DFT results

Na2SiO3 (Cmc21, orthorhombic) by PBEsol → lattice constant a 10.55 Å, lattice constant b 6.097 Å, lattice constant c 4.819 Å, density 2.616 g/cm³, mean distance to the nearest neighbour 1.851 Å, mean distance from Si to its 4 nearest neighbours 1.650 Å [experimental value: a = 10.43, b = 6.02, c = 4.81 Å (diffraction, on the paper's own axes), density 2.614 g/cm³]
AlTaCSi (R3m) by r2SCAN → lattice constant a 3.038 Å, lattice constant c 19.73 Å, density 7.833 g/cm³, mean distance to the nearest neighbour 2.244 Å, shortest distance between two atoms 2.027 Å
ZrSnTe4 (P2/m, monoclinic) by PBE+D3(BJ) → lattice constant a 6.327 Å, lattice constant b 3.910 Å, lattice constant c 7.336 Å, density 6.591 g/cm³, mean distance to the nearest neighbour 2.898 Å, β of the conventional cell 90.61 °
Ni3In2Bi2 (C2/m) by PBE → lattice constant a 12.57 Å, lattice constant b 4.244 Å, lattice constant c 5.471 Å, density 9.839 g/cm³, mean distance to the nearest neighbour 2.705 Å, β of the conventional cell 107.7 °
TlIn (Imma, orthorhombic) by PBE → lattice constant a 6.906 Å, lattice constant b 9.718 Å, lattice constant c 6.893 Å, density 9.167 g/cm³, mean distance to the nearest neighbour 3.443 Å, shortest distance between two atoms 3.443 Å
LaYNb2O8 (C2, monoclinic), substitutional Zr on the Nb site (site 2 of 2), 25% Zr by r2SCAN → lattice constant a 7.247 Å, lattice constant b 11.22 Å, lattice constant c 5.186 Å, mean distance from the doped site to its 4 nearest neighbours 2.022 Å, change in volume per atom 0.591 %
IrPtCu2Al8 (C222, orthorhombic), substitutional Si on the Al site (next to 11 Al, 2 Cu and 2 Ir), 1 in 24 by PBE → lattice constant a 5.000 Å, lattice constant b 8.593 Å, lattice constant c 8.646 Å, mean distance from the doped site to its 15 nearest neighbours 2.964 Å, change in volume per atom -0.393 %
Mo3InSe3 (P63/m, hexagonal) by r2SCAN → lattice constant a 9.055 Å, lattice constant c 4.494 Å [experimental value: a = 8.88, c = 4.49 Å]
ordered ZnSe0.5Te0.5 (P3m1, trigonal), substitutional Cd on the Zn site (next to 3 Se and 1 Te), 1 in 18 by PBEsol → lattice constant a 4.154 Å, lattice constant c 6.817 Å, mean distance from the doped site to its 4 nearest neighbours 2.687 Å, change in volume per atom 1.264 %
PbCdSTe (R3m, rhombohedral), substitutional As on the Te site, 25% As by r2SCAN → lattice constant a 4.191 Å, lattice constant c 20.90 Å, mean distance from the doped site to its 6 nearest neighbours 2.985 Å, change in volume per atom -2.445 %
2H-PbI2, substitutional Sb on the Pb site, under -0.75% of biaxial strain in the (0001) plane, 1 in 9 by PBE+D3(BJ) → lattice constant a 4.524 Å, lattice constant c 6.961 Å, mean distance from the doped site to its 6 nearest neighbours 3.126 Å, change in volume per atom -0.941 %
HfSnO4 (Cmmm), Bi substituting for Hf, 1 in 4 by PBE → lattice constant a 6.894 Å, lattice constant b 6.943 Å, lattice constant c 3.272 Å, mean distance from the doped site to its 6 nearest neighbours 2.231 Å, change in volume per atom 2.934 %
S (P3121, trigonal) by PBE → lattice constant a 5.091 Å, lattice constant c 4.423 Å
SrGa2Al2 (Imm2, orthorhombic) by PBEsol → lattice constant a 4.368 Å, lattice constant b 4.457 Å, lattice constant c 10.93 Å, density 4.386 g/cm³, mean distance to the nearest neighbour 2.740 Å, shortest distance between two atoms 2.542 Å
LaNi2P2 (I4/mmm, tetragonal), substitutional S on the P site, 10% S by r2SCAN → lattice constant a 3.898 Å, lattice constant c 10.55 Å, mean distance from the doped site to its 5 nearest neighbours 2.487 Å, change in volume per atom 3.857 %
ZrSnS4 (P3m1), N substituting for S (site 3 of 8), 1 in 24 by PBE+D3(BJ) → lattice constant a 3.640 Å, lattice constant c 23.16 Å, mean distance from the doped site to its 3 nearest neighbours 2.202 Å, change in volume per atom -0.909 %